Calculated properties

Cd6S3TeSe2 (space group P31m, No. 157) by vdW-DF-cx -> hole mass (harmonic mean over directions) 0.225 m_e, energy of mixing from Cd2SSe and Cd2STe in the P3m1 structure -0.984 meV/atom
TiFe3Co2(100) (space group Cmmm, No. 65), 8.0 Å slab by PBE (remark: doubtful) -> work function 4.6 eV
Zn2Sn3O8 (space group P63mc), F substituting for O (next to 3 Sn), 1 in 16 by LDA -> calculated widest gap near the Fermi level 0.974 eV, calculated gap between filled and empty levels 0.000 eV
Ca6SnPbO2 (space group Fm-3m, No. 225) by MACE-MPA-0 (machine-learned potential) -> shear modulus (Hill average) 41.54 GPa, Young's modulus (Hill average) 100.2 GPa, highest zone-centre vibration of the computed cell 285.0 cm⁻¹, energy of mixing from Ca3PbO and Ca3SnO in the Pm-3m structure 4.100 meV/atom, Poisson's ratio (Hill average) 0.206, longitudinal speed of sound in a polycrystal 5.140 km/s
Al3Co (space group Pm-3m, No. 221) by PBE -> density of states within about 0.4 eV of the Fermi level 0.418 states/eV per atom, shear modulus (Hill average) 60.79 GPa, Young's modulus (Hill average) 157.2 GPa, highest zone-centre vibration of the computed cell 393.6 cm⁻¹, energy of mixing from Al and Co in the Fm-3m structure -212.9 meV/atom, Poisson's ratio (Hill average) 0.293
In2Al8P5Sb2As3 (space group Cm, No. 8) by PBEsol -> formation energy -0.3 eV per atom
Pb2CGe(11-20) (space group R3m, No. 160), 8.2 Å slab by LDA -> work function 4.1 eV
Ge3N4 (space group I-43d), neutral Ge vacancy, 28-atom cell, Ge-rich by PBE (remark: doubtful: it includes the strain energy of another functional's geometry) -> formation energy 7.1 eV
Ga2TeSe (space group P-3m1) by PBE+D4 (remark: doubtful) -> electron effective mass 0.07 electron masses
rutile VO2 (space group P42/mnm) by PBE (remark: doubtful: it includes the strain energy of another functional's geometry) -> formation energy -2.4 eV per atom; vs measured: formation enthalpy = -2.46 eV/atom (tetragonal)
In2GaAs3 (space group Cm) by r2SCAN -> calculated band gap 0.2 eV
GaAl6BP8 (space group P-42m), neutral P vacancy (next to 1 B), 32-atom cell, from the pure elements by PBE -> formation energy 3.3 eV
Ga2Al2SiO8 (space group C2/m, No. 12) by LDA -> electron effective mass 0.38 electron masses
NbWS2Se2 (space group P-6m2, No. 187), neutral W vacancy (V(W)), 24-atom supercell, elemental reference states by revPBE (remark: doubtful: it includes the strain energy of another functional's geometry) -> formation energy 5.6 eV
WMo2C3 (space group P-6m2, No. 187), W-site Hf (Hf(W)), 1/4 substitution by LDA -> lattice constant a 2.897 Å, lattice constant c 8.425 Å, mean distance from the doped site to its 6 nearest neighbours 2.251 Å, change in volume per atom 1.587 %
MgZnSe2 (space group P3m1) by PBE -> formation energy -1.0 eV per atom
ReAg2Cl6 (space group R-3, No. 148), two-dimensional crystal, layer count 2 by LDA -> electron affinity 5.9 eV
anatase titanium dioxide(110) (space group I41/amd, No. 141), 5.3 Å slab by PBEsol -> electron affinity 4.4 eV; vs measured: TiO2 (anatase, I41/amd): electron affinity = 3.9 eV
CdI2-type iron(II) iodide, two-dimensional crystal, 1-layer slab by rev-vdW-DF2 (remark: not the ground state) -> mean distance to the nearest neighbour 2.803 Å, height between the outermost atoms 3.245 Å, lattice constant a 3.959 Å
HfWO4(010) (space group Cmmm, No. 65), 3.5 Å slab by MACE-MPA-0 (machine-learned potential) -> surface energy 1.4 J/m²
CaPbB4C4 (space group I422, No. 97), neutral Ca self-interstitial (Ca(i)), 40-atom supercell, elemental reference states by AM05 (remark: doubtful: it includes the strain energy of another functional's geometry) -> formation energy 1.2 eV
zinc-blende aluminum nitride, Al-site Ge (Ge(Al)), 1/27 substitution by PBE+D3 (remark: doubtful: it includes the strain energy of another functional's geometry) -> substitution energy 4.1 eV
HfNi3(0001) (space group R-3m, No. 166), 6.3 Å slab by r²SCAN+rVV10 -> density of states within about 0.2 eV of the Fermi level 0.879 states/eV per atom
Pd2GeSi (space group P21/m) by MACE-MPA-0 (machine-learned potential) -> bulk modulus 125 GPa
Al2Ga4P3As3 (space group Cm, No. 8) by GFN1-xTB (tight binding) -> bulk modulus 59 GPa
NbWCN (space group Pmm2) by r2SCAN -> lattice constant a 2.852 Å, lattice constant b 2.937 Å, lattice constant c 5.104 Å
hafnium nitride (HfN) (space group P63/mmc, No. 194), (10-10) facet, 10.9 Å slab by PBE -> mean distance to the nearest neighbour 2.233 Å, distance between the film's outermost nuclei 9.593 Å, shortest distance between two atoms 2.187 Å
zirconium titanate (ZrTiO4) (space group Pmma, No. 51) by r²SCAN0 -> calculated band gap 4.6 eV; vs measured: ZrTiO4 (alloy, Pbcn): band gap = 3.65 eV (diffuse reflectance at room temperature)
θ-aluminum oxide(110) (space group C2/m, No. 12), 11.4 Å slab by PBE+D3(BJ) -> ionization energy 6.4 eV
PbMgSe2(11-20) (space group R-3m, No. 166), 4.1 Å slab by HSE06@PBE -> electron affinity 2.8 eV
Fe4Co (space group I4/mmm), (001) surface, 21.1 Å film by EAM (force field) -> surface energy 1.7 J/m²
spinel MgIn2O4 (space group Fd-3m), neutral H interstitial, 28-atom cell by r2SCAN (remark: doubtful) -> net spin moment of the cell 0.213 μB, largest spin moment on one atom 0.027 μB